Computed values

| compound | symmetry | case | theory | remark | result | measured |
|---|---|---|---|---|---|---|
| Bi3SbSeTe5(010) | Cm | 4.3 Å slab | PBE+D3 | doubtful: it includes the strain energy of another functional's geometry | surface energy 0.36 J/m² | - |
| cubic rhenium trioxide | - | - | LAK | doubtful | density of states N(E) averaged over approximately EF ± 0.4 eV 0.254 states/eV per atom | - |
| Zn2SSe | P-4m2 | neutral Zn vacancy, under -0.8% of biaxial strain in the (001) plane, 32-atom cell, from the pure elements | LDA | doubtful: it includes the strain energy of another functional's geometry | formation enthalpy 3.64 eV | - |
| L10 MnGa(110) | - | 3.8 Å slab | PBE | - | vacuum work function 4.37 eV | - |
| Be3La2AsP3 | P-6m2 | - | AM05 | doubtful: it includes the strain energy of another functional's geometry | ΔE_mix vs. P-6m2 Be3La2P4 and P-6m2 Be3La2As4 -1.053 meV atom⁻¹ | - |
| tetragonal rutile tin dioxide(100) | - | 4.8 Å slab | LDA | - | CBM depth below vacuum 6.75 eV | SnO2 (P42/mnm): electron affinity 4.45 eV |
| Ni2GeSi | P21/m | (010) surface, 3.4 Å film | r2SCAN | - | vacuum work function 4.70 eV | - |
| potassium pentafluoroaluminate (K2AlF5) | P4/mmm | Hg_Al, 1-in-4 replacement | PBEsol | - | net spin magnetisation per cell 1 μ_B; maximum spin magnetic moment on a single atom 0.307 μ_B | - |
| Cd2Mg7ZnTe10 | Pm | - | LDA | doubtful: it includes the strain energy of another functional's geometry | E_f -0.68 eV atom⁻¹ | - |
| MgZnSi2O6 | R3 | - | SevenNet-0 (machine-learned potential) | - | elastic stiffness constant C44 54.44 GPa; maximum zone-centre vibrational frequency of the computational cell 771.2 cm-1; Poisson's ratio (Voigt–Reuss–Hill average) 0.289; speed of sound (longitudinal, polycrystalline) 8.221 km/s; transverse acoustic velocity vT in polycrystalline form 4.478 km/s; Debye temperature (elastic) 709.9 K | - |
| calcium fluoride (CaF2) | Fm-3m | neutral Ca_i, fluorine-rich, 24 atoms/cell | PBE | - | formation enthalpy 16.32 eV | - |
| Zn3SSeTe | P3m1 | - | HSE06 | - | computed E_gap 1.31 eV | - |
| Zn4S2SeTe(010) | Cm | 4.0 Å slab | HSE06@PBE | - | computed E_gap 3.55 eV | - |
| SrMg2N2(11-20) | P-3m1 | 7.3 Å slab | rSCAN | - | ionization energy 3.53 eV | - |
| rutile GeO2 | P42/mnm | (101) surface, 7.3 Å film | PBEsol | - | ionization energy 7.32 eV | - |
| W3GeSi5 | Fmm2 | (010) surface, 6.8 Å film | r²SCAN+SOC | doubtful: it includes the strain energy of another functional's geometry | surface energy 2.43 J/m² | - |
| PbSnSTe(11-20) | R3m | 8.6 Å slab | HSE06 | - | ionization energy 4.75 eV | - |
| LaAuGe(11-20) | P6_3mc | 4.5 Å slab | MACE-MPA-0 (machine-learned potential) | - | surface energy 1.02 J/m² | - |
| lanthanum monoxide (LaO) | F-43m | - | r2SCAN | - | a-axis lattice constant 5.654 Å; volumetric mass density 5.693 g/cc; mean nearest-neighbour distance 2.448 Å; average bond length from La to its 4 closest atoms 2.448 Å | - |
| silver indium telluride (AgInTe2) | R3m | - | WC | - | E_f -0.13 eV atom⁻¹ | AgInTe2 (I-42d): formation enthalpy -115.1 kJ/mol (powder, 298 K, solid-state EMF at 420-489 K) |
| 3R-MoS2 | R3m | - | HSE06 | - | computed Eg (direct) 2.392 eV | - |
| BaCd2P2(10-11) | P-3m1 | 6.9 Å slab | r2SCAN | - | mean nearest-neighbour distance 2.725 Å; separation of the film's two opposite outermost atomic planes 4.280 Å; shortest interatomic distance d_min 2.580 Å | - |
| magnesium oxide (MgO) | Fm-3m | neutral V_O, periodic cell with 54 atoms | PBEsol | - | computed maximum gap around the Fermi energy 2.497 eV; computed HOMO-LUMO gap 2.497 eV | undoped MgO (magnesia, Fm-3m): band gap 7.8 eV |
| Ca4CTeI2 | C2/m | - | SevenNet-l3i5 (machine-learned potential) | - | E_f -1.09 eV atom⁻¹ | - |